Simulation summary

Task: estimate the r2SCAN+D3(BJ) result for xenon (Fm-3m) (at p = 4 GPa).
Answer: reciprocal of the direction-averaged inverse hole effective mass 0.816 m₀

Task: estimate the r2SCAN meta-GGA result for Ir5Co (Cmmm).
Answer: N(E) within ~0.2 eV of E<sub>F</sub> 1.012 states/eV per atom

Task: estimate the r2SCAN meta-GGA result for HfNb<sub>2</sub>Pb<sub>3</sub>O<sub>9</sub> (P-3m1).
Answer: enthalpy of formation -2.34 eV atom⁻¹

Task: estimate the HSE06 hybrid DFT result for Ag<sub>2</sub>YNaCl<sub>6</sub> (R3) (at p = 6 GPa).
Answer: theoretical lowest direct band-gap energy E<sub>dir</sub> 4.607 eV

Task: estimate the HSE06+D3 result for C<sub>6</sub>H<sub>4</sub>BrNO (P2<sub>1</sub>/c) (at p = 6 GPa).
Answer: mean atomic volume 9.5 Å^3/atom
Experimentally, C6H4BrNO (P21/c) at ambient pressure has a volume of 12.52 Å³/atom (290 K, diffraction).

Task: estimate the rSCAN result for Cu5SnSi (P4/mmm).
Answer: theoretical bandgap energy 0.00 eV

Q: What does DFT (PBEsol) give for ZrBi<sub>2</sub>SnO<sub>6</sub> (R3) (strained +4.5% in shear between [0001] and [1-100])?
A: The strain-induced change in total energy is 2.214 meV/atom and the shear stress τ is 1.043 GPa.

Q: What does r2SCAN meta-GGA give for Mo4Ru5Al (P4/mmm) (+1.5% shear strain between [100] and [001])?
A: The mean NN distance is 2.657 angstrom, the minimum first-shell distance around Mo is 2.657 angstrom and the distance from Mo to its farthest first-shell neighbor is 2.826 angstrom.

Task: estimate the vdW-DF-C09 result for Al<sub>4</sub>GaP<sub>5</sub> (I-4m2) (remark: doubtful: it includes the strain energy of another functional's geometry).
Answer: enthalpy of formation -0.55 eV atom⁻¹

Q: What does SevenNet-l3i5 (machine-learned potential) give for V<sub>2</sub>Al<sub>2</sub>BaO<sub>8</sub> (P-3)?
A: The bulk modulus K is 71 GPa.

Task: estimate the PET-MAD-S 1.6 (machine-learned potential) result for Mo<sub>4</sub>WGe<sub>3</sub> (I4/mcm).
Answer: elastic modulus C<sub>44</sub> 88.74 GPa, Poisson's ratio (Hill) 0.277, longitudinal sound speed in the polycrystalline material 5.631 km s⁻¹, transverse elastic wave velocity in the polycrystal 3.127 km s⁻¹ and Θ<sub>D</sub> (elastic) 419.8 K

Q: What does rev-vdW-DF2 give for LiCu3 (Pm-3m)?
A: The bulk modulus K is 97 GPa.

Q: What does rVV10 give for C<sub>22</sub>H<sub>14</sub>N<sub>2</sub>O<sub>2</sub>S (C2/c) (remark: doubtful)?
A: The electron band mass is 3.98 m₀.

Q: What does MS2 give for CuTa (Pm-3m)?
A: The mean atomic volume is 14.5 Å^3/atom.

Task: estimate the DFT (PBEsol) result for Al<sub>4</sub>CoZnO<sub>8</sub> (F-43m).
Answer: total magnetic moment per atom 0.21 μ_B/atom

Task: estimate the r2SCAN+D3(BJ) result for MgSiO3 post-perovskite (Cmcm) (+2.4% uniaxial strain along [100]) (remark: doubtful).
Answer: reciprocal of the direction-averaged inverse hole effective mass 1.557 m₀

Task: estimate the MEAM (force field) result for CuAg (R-3m) (remark: without LO-TO splitting).
Answer: highest Γ-point phonon frequency 212 cm^-1

Task: estimate the rMS-RPBEl result for CrW<sub>2</sub>V<sub>5</sub> (I4/mmm) (at p = 6 GPa).
Answer: N(E) within ~0.2 eV of E<sub>F</sub> 1.091 states/eV per atom

Q: What does r2SCAN meta-GGA give for SnHfSr<sub>2</sub>S<sub>6</sub> (P4mm)?
A: The enthalpy of formation is -1.54 eV atom⁻¹.

Task: estimate the mBEEF result for Ta<sub>2</sub>ScLuN<sub>4</sub>O<sub>2</sub> (Fmm2) (remark: doubtful).
Answer: electron band mass 0.60 m₀

Task: estimate the DFT (PBEsol) result for magnetite (Fe3O4) (Fd-3m) (+1% uniaxial strain along [110]).
Answer: mean atomic volume 10.1 Å^3/atom
In experiments on unstrained Fe3O4 (Fd-3m), the volume is 10.51 Å³/atom (14 K, diffraction).

Q: What does SevenNet-0 (machine-learned potential) give for Ca<sub>3</sub>GeO<sub>5</sub> (I4/mcm)?
A: The G<sub>Hill</sub> is 44.66 GPa, the aggregate Young's modulus Y (VRH) is 114.9 GPa, the elastic modulus C<sub>11</sub> is 143.1 GPa, the elastic modulus C<sub>12</sub> is 49.00 GPa, the elastic modulus C<sub>13</sub> is 68.44 GPa and the elastic modulus C<sub>33</sub> is 153.6 GPa.

Q: What does r2SCAN meta-GGA give for Ga<sub>4</sub>Pt<sub>6</sub>CaSr (P6/mmm)?
A: The a-axis length is 5.632 angstrom, the cell parameter along the c axis is 7.894 angstrom, the ρ<sub>calc</sub> is 12.08 g/cc and the mean NN distance is 2.669 angstrom.

Task: estimate the DFT (PBEsol) result for zinc metasilicate (R32) (-1.5% biaxial (0001) strain at constant perpendicular cell length).
Answer: electron band mass 0.33 m₀